Calculated properties

When CsNaAg2Te2 (C2/m) is calculated with r2SCAN+rVV10, the volume is 31 Å³/atom. Experiment gives Sr2CaWO6 (P21/c) a volume of 13.84 Å³/atom (293 K, diffraction). When double perovskite Sr2CaWO6 (P21/c, No. 14) is calculated with r²SCAN, the volume is 14 Å³/atom.